Calculated properties

DFT-r2SCAN predicts that Ru2PdNi3GeSi2 (Ama2, orthorhombic) (at 3 GPa) has a lattice constant a of 7.411 Å, a lattice constant b of 10.06 Å, a lattice constant c of 5.894 Å, a density of 9.271 g/cm³, a mean distance to the nearest neighbour of 2.325 Å and a shortest distance from Pd to its first shell of neighbours of 2.518 Å.
DFT-r2SCAN gives ZrNi8 (I4/mmm, tetragonal) (spins ferromagnetic) a lattice constant a of 7.613 Å, a lattice constant c of 3.592 Å, a density of 8.946 g/cm³ and a mean distance to the nearest neighbour of 2.443 Å.
r²SCAN+D3(BJ) predicts that CF4 (C2/c) (at 8 GPa) has a lattice constant a of 7.688 Å, a lattice constant b of 3.728 Å, a lattice constant c of 7.286 Å, a density of 3.174 g/cm³, a mean distance to the nearest neighbour of 1.318 Å and a shortest distance from F to its first shell of neighbours of 1.318 Å. In the lab, CF4 (C2/c) shows a = 8.435, b = 4.32, c = 8.48 Å (diffraction, on the paper's own axes).
HSE06+D3 predicts that CBrN (I4mm) (at 4 GPa) has a lattice constant a of 4.680 Å, a lattice constant c of 5.555 Å, a density of 2.891 g/cm³ and a mean distance to the nearest neighbour of 1.358 Å. Experiment gives CBrN (Pmmn) at ambient pressure a density of 2.015 g/cm³ (293 K).
DFT-r2SCAN predicts that ScHfN (P-6m2, hexagonal) (at 7.5 GPa) has a lattice constant a of 3.117 Å, a lattice constant c of 10.47 Å, a density of 8.952 g/cm³, a mean distance to the nearest neighbour of 2.342 Å, a shortest distance from N to its first shell of neighbours of 2.170 Å and a longest distance from N to its first shell of neighbours of 2.254 Å.
DFT-r2SCAN predicts that Hf2PdN (Cmcm) (+3% uniaxial strain along [100]) has a lattice constant a of 3.273 Å, a lattice constant b of 16.56 Å, a lattice constant c of 4.473 Å, a density of 13.08 g/cm³, a mean distance to the nearest neighbour of 2.368 Å and a shortest distance from Pd to its first shell of neighbours of 2.685 Å.
DFT-r2SCAN predicts that NbTe4 (P4/mcc, tetragonal) (+1.5% uniaxial strain along [001]) has a lattice constant a of 6.581 Å, a lattice constant c of 7.043 Å, a density of 6.569 g/cm³, a mean distance to the nearest neighbour of 2.907 Å, a shortest distance from Te to its first shell of neighbours of 2.907 Å and a longest distance from Te to its first shell of neighbours of 2.968 Å. Experiment gives unstrained NbTe4 (P4/mcc) a = 6.499, c = 6.837 Å (subcell of incommensurately modulated structure).
DFT-PBEsol gives Ag3VSe4 (Imm2) a lattice constant a of 7.579 Å, a lattice constant b of 8.745 Å, a lattice constant c of 11.73 Å, a density of 5.897 g/cm³ and a mean distance to the nearest neighbour of 2.447 Å.
DFT-r2SCAN predicts that Nb16CuPt (Cmmm, orthorhombic) (+1.6% biaxial strain in the (010) plane) has a lattice constant a of 10.09 Å, a lattice constant b of 13.53 Å, a lattice constant c of 4.671 Å, a density of 9.089 g/cm³, a mean distance to the nearest neighbour of 2.777 Å and a shortest distance from Pt to its first shell of neighbours of 2.809 Å.
DFT-HSE06 gives Ag3InP2O8 (C2/m, monoclinic) (-1.5% biaxial strain in the (001) plane) a lattice constant a of 8.628 Å, a lattice constant b of 5.467 Å, a lattice constant c of 7.572 Å, a density of 5.858 g/cm³, a mean distance to the nearest neighbour of 1.731 Å and a shortest distance from O to its first shell of neighbours of 1.512 Å.
DFT-r2SCAN gives Ba3FeSn2O9 (P-3m1, trigonal) (+0.8% uniaxial strain along [11-20]) a lattice constant a of 5.761 Å, a lattice constant c of 7.058 Å, a density of 6.916 g/cm³, a mean distance to the nearest neighbour of 2.176 Å, a shortest distance from Fe to its first shell of neighbours of 1.951 Å and a longest distance from Fe to its first shell of neighbours of 1.990 Å.
DFT-PBEsol gives MnFePtNi (Pmmm, orthorhombic) (at 4.5 GPa) a lattice constant a of 3.616 Å, a lattice constant b of 3.637 Å, a lattice constant c of 3.673 Å, a density of 12.54 g/cm³, a mean distance to the nearest neighbour of 2.564 Å and a shortest distance from Pt to its first shell of neighbours of 2.564 Å.
DFT-r2SCAN predicts that PdNi2Si2 (I4/mmm, tetragonal) (at 4 GPa) has a lattice constant a of 3.558 Å, a lattice constant c of 10.02 Å, a density of 7.334 g/cm³, a mean distance to the nearest neighbour of 2.351 Å, a shortest distance from Si to its first shell of neighbours of 2.250 Å and a longest distance from Si to its first shell of neighbours of 2.253 Å.
DFT-r2SCAN predicts that Co5Ir (P4/mmm, tetragonal) has a lattice constant a of 2.588 Å, a lattice constant c of 10.39 Å, a density of 11.62 g/cm³ and a mean distance to the nearest neighbour of 2.489 Å.
DFT-r2SCAN predicts that NaRuBiSbO6 (R3, rhombohedral) (-1.2% biaxial strain in the (0001) plane) has a lattice constant a of 5.365 Å, a lattice constant c of 15.66 Å, a density of 7.031 g/cm³, a mean distance to the nearest neighbour of 2.062 Å, a shortest distance from Na to its first shell of neighbours of 2.242 Å and a longest distance from Na to its first shell of neighbours of 2.242 Å.
DFT-r2SCAN predicts that Ag5Li3 (P4/mmm, tetragonal) has a lattice constant a of 2.893 Å, a lattice constant c of 16.80 Å, a density of 6.615 g/cm³, a mean distance to the nearest neighbour of 2.831 Å and a longest distance from Li to its first shell of neighbours of 3.148 Å.
DFT-HSE06 predicts that SrIn2SnO6 (R-3) (-0.5% biaxial strain in the (0001) plane) has a lattice constant a of 5.502 Å, a lattice constant c of 17.70 Å, a density of 5.710 g/cm³, a mean distance to the nearest neighbour of 2.138 Å, a shortest distance from Sr to its first shell of neighbours of 2.557 Å and a longest distance from Sr to its first shell of neighbours of 2.557 Å.
DFT-PBEsol gives NiCu (P3m1, trigonal) (at 2 GPa) a lattice constant a of 2.468 Å, a lattice constant c of 8.129 Å, a density of 9.469 g/cm³, a mean distance to the nearest neighbour of 2.451 Å, a shortest distance from Ni to its first shell of neighbours of 2.433 Å and a longest distance from Ni to its first shell of neighbours of 2.487 Å.
DFT-r2SCAN predicts that SnPb5S3TeSe2 (Cm, monoclinic) has a lattice constant a of 22.50 Å, a lattice constant b of 4.315 Å, a lattice constant c of 7.549 Å, a density of 7.370 g/cm³, a mean distance to the nearest neighbour of 2.923 Å and a β of the conventional cell of 109.2 °.
DFT-HSE06 gives CuTeBiSe (R3m) (remark: doubtful: two programs disagree under PBEsol) a lattice constant a of 4.745 Å, a lattice constant c of 19.05 Å and a mean distance from the Bi site to its 4 nearest neighbours of 2.807 Å.
DFT-r2SCAN predicts that Ga3Al3N4P2 (P3m1) has a lattice constant a of 3.352 Å, a lattice constant c of 16.72 Å, a density of 4.166 g/cm³ and a mean distance to the nearest neighbour of 2.006 Å.
DFT-r2SCAN gives TaRu5Al4 (P4/mmm) a lattice constant a of 3.045 Å, a lattice constant c of 14.94 Å, a density of 9.520 g/cm³ and a mean distance to the nearest neighbour of 2.604 Å.
DFT-r2SCAN gives Ba2Pt3CuSn4 (P-4m2, tetragonal) (at 0.5 GPa) a lattice constant a of 4.741 Å, a lattice constant c of 10.66 Å, a density of 9.695 g/cm³, a mean distance to the nearest neighbour of 2.870 Å, a shortest distance from Ba to its first shell of neighbours of 3.526 Å and a longest distance from Ba to its first shell of neighbours of 4.051 Å.
DFT-r2SCAN gives Pt5PbP (P4/mmm, tetragonal) (-1.2% biaxial strain in the (110) plane) a lattice constant a of 3.969 Å, a lattice constant c of 7.202 Å, a density of 17.77 g/cm³, a mean distance to the nearest neighbour of 2.526 Å, a shortest distance from P to its first shell of neighbours of 2.425 Å and a longest distance from P to its first shell of neighbours of 2.425 Å.